First-principles data

An ultrathin sheet of monoclinic BiSb₃Te₆ (space group Cm) (2 layers) was studied in PBE+D3, where its electron affinity equals 4.30 eV. A sheet of NiPS3 (space group C2/m) (2 layers) was studied in r2SCAN+rVV10 (remark: not the ground state), where its electron affinity equals 4.94 eV. The (010) surface plane of monoclinic VNbO₅ (space group Cm) (7.4 Å film) was studied in PBEsol, where its electron affinity equals 5.04 eV. Within LDA, an ultrathin sheet of orthorhombic PbGePBr (space group Pmn2₁) (1 layer) is found to have an electron affinity of 4.78 eV. The (100) surface plane of tetragonal ordered In₀.₂Ga₀.₄Al₀.₄As (space group I4̄m2) (8.1 Å film) was studied in revPBE+D3(BJ), where its electron affinity equals 3.80 eV. Within PBEsol, the (112̄0) surface plane of hexagonal WO₃ (space group P6/mmm) (12.3 Å film) is found to have an electron affinity of 6.33 eV. In experiments on WO3 (P21/c), the electron affinity is 6.4 eV. A (112̄0) thin film of LuLaO₃ (about 8 Å thick (on the ordered crystal's own axes)) was studied in SCAN, where its electron affinity equals 1.08 eV. Within LDA, the (112̄0) surface plane of rhombohedral YKF₄ (space group R3̄m) (7.9 Å film) is found to have an electron affinity of 1.01 eV. The (0001) surface plane of beta-Si₃N₄ (5.9 Å film) was studied in LDA, where its electron affinity equals 4.14 eV. When Si3N4 (amorphous) is measured, the electron affinity is 2 eV. The (100) surface of Cd4ZnS3Se2 (space group Imm2) (8.2 Å film) was studied in r2SCAN, where its electron affinity equals 4.04 eV. Within r2SCAN, a sheet of InTe is found to have an electron affinity of 3.65 eV. Within PBE, the (010) surface of Hg2ZnTe3 (space group Imm2) (13.7 Å film) is found to have an electron affinity of 4.46 eV. An ultrathin sheet of monoclinic ordered Sn₀.₅Ge₀.₅S₀.₅Se₁.₅ (space group Pm) (2 layers) was studied in SCAN (remark: doubtful), where its electron affinity equals 5.55 eV. Within PBE+D3, the (110) surface plane of GaP (11.5 Å film) is found to have an electron affinity of 4.16 eV. In experiments on the (110) surface of GaP (F-43m), the electron affinity is 3.74 eV ((110) face, photoemission ionisation energy less the band gap). The (010) surface plane of alumotantite (TaAlO₄) (5.6 Å film) was studied in AM05, where its electron affinity equals 3.00 eV. The (112̄0) surface plane of rhombohedral LuRbOS (space group R3m) (3.7 Å film) was studied in r2SCAN, where its electron affinity equals 1.69 eV.